We ran r2SCAN on rhombohedral GaAl3O6 [R3, No. 146] and found that its calculated bandgap energy is 5.77 eV. Measurements on GaAl3O6 (alloy, R-3c) find a band gap of 7.88 eV (film, XPS energy-loss onset). We ran r2SCAN on monoclinic RbKSnO3 [C2/c, No. 15] and found that its density ρ is 4.32 g/cm³, its energy above the convex hull of competing phases is -3 meV per atom and its E_coh is 3.98 eV per atom. We ran r2SCAN+rVV10 on MgCd4Cl10 [R-3m] and found that its volume per atom is 24.2 Å3/atom. We ran r2SCAN+rVV10 on the (100) surface of cubic Li2PdGa [F-43m, No. 216] and found that its surface energy σ is 1.19 J m-2. When trigonal AcGaGe [P3m1, No. 156] is calculated with r2SCAN, the net spin moment is 0.00 μ_B/atom. We ran r2SCAN on ilmenite-type LiTaO3 [R-3, No. 148] and found that its volume per atom is 11.2 Å3/atom. In the lab, LiTaO3 (R3c) shows a volume of 10.57 Å³/atom (293 K, diffraction). We ran PET-MAD (on structures that it relaxed, not DFT) on the (001) surface of tetragonal YCo2Si2 [I4/mmm, No. 139] and found that its activation energy for dissociative chemisorption of NH3(g) (ML potential energies and geometries) is 0.00 eV and its MLIP activation barrier Ea for dissociation of adsorbed NH3 at MLIP-optimized geometries is 0.90 eV. When monoclinic Bi5Cu4S10 [C2/m, No. 12] is calculated with PET-MAD corrected by r2SCAN, by classical dynamics (remark: an upper limit), the logarithm of the copper tracer diffusion coefficient D* (or its upper limit) in the pristine crystal at 600 K is -8.28 log₁₀ of cm²/s. We ran r2SCAN on cubic Ra2DyNbO6 [Fm-3m, No. 225] and found that its self-trapped hole (STH) level above Ev is 1.57 eV and its hole self-trapping energy is 0.49 eV. We ran VASP (r2SCAN) on Mg-doped InP (3×10¹³ cm⁻³) under −0.165% strain and found that its impurity ionization energy is 36.5 meV, its root-mean-square radius is 2.92 nm and its carrier freeze-out point is 45.8 K. We ran r2SCAN+rVV10 on the (110) surface of monoclinic TiO(SO4) [C2/c, No. 15] and found that its ionization potential is 9.23 eV. When AgNiF4 [Cmmm] is calculated with r2SCAN, the net spin moment is 0.17 μ_B/atom. When CsY2Te3 [P-6m2] is calculated with PBE, the enthalpy of formation is -1.38 eV per atom. We ran our DFT code (r2SCAN) on 10^19.91 cm⁻³ Ga-doped Si after growth at 760 °C in 10^−1 bar of hydrogen followed by an anneal at 300 °C and found that its common logarithm of the number of holes per cubic centimeter is 19.91, its acceptor depth is 0.0398 eV, its solid solubility as log10(atoms/cm³) is 19.81 and its supersaturation in energy terms is 0.0406 eV. We ran r2SCAN on cubic LiLu2Ir [Fm-3m, No. 225] and found that its calculated bandgap energy is 0.00 eV. When monoclinic TlInCl6 [C2, No. 5] is calculated with HSE06, the calculated bandgap energy is 3.61 eV.